Simulation summary

compound  space group  system  functional  remark  result  experiment
O6 Po1 Pt1 Sr1  P312, #149  -  r2SCAN0  -  theoretical widest gap near the Fermi level 3.280 eV; theoretical gap between filled and empty levels 3.280 eV  -
Hf1 N2 O1 Zr1  I4mm, #107  neutral missing nitrogen atom, 25-atom cell  HSE06  -  theoretical widest gap near the Fermi level 1.403 eV; theoretical gap between filled and empty levels 0.000 eV  -
dolomite-type CaCoC2O6  -  neutral calcium on the cobalt site, 40-atom cell  HSE06  -  theoretical widest gap near the Fermi level 4.591 eV; theoretical gap between filled and empty levels 4.591 eV; net spin moment of the cell 9 μB; largest spin moment on one atom 2.716 μB  -
MgFeAlO4  Imma  neutral Mg vacancy, 28-atom cell  GW (G0W0 from r2SCAN)  -  theoretical widest gap near the Fermi level 1.460 eV; theoretical gap between filled and empty levels 1.341 eV  -
Co2 O4 Rb5  P-1, #2  cobalt-site iridium (3-fold site), 1 in 8  r2SCAN0  doubtful  theoretical widest gap near the Fermi level 3.245 eV  -
stishovite (silicon dioxide)  P4_2/mnm, #136  silicon-site platinum, 1 in 16  r²SCAN  -  theoretical widest gap near the Fermi level 3.483 eV; theoretical gap between filled and empty levels 3.483 eV  undoped SiO2 (P42/mnm): optical gap = 8.75 eV (single crystal, 290 K, optical absorption threshold)
Sr2SnO4  Cmce  W substituting for Sr, 1 in 8  DD-RSH-CAM  -  theoretical widest gap near the Fermi level 3.501 eV; theoretical gap between filled and empty levels 3.501 eV  undoped Sr2SnO4 (Cmce): optical gap = 4.6 eV (roughly, at an unstated temperature, by optical absorption)
w-boron nitride  -  boron-site arsenic, 1 in 36  HSEsol  doubtful: this method may have relaxed the cell to another structure than the given one  theoretical widest gap near the Fermi level 3.788 eV; theoretical gap between filled and empty levels 3.788 eV  undoped BN (phase not stated): band gap = 5.9 eV (298 K)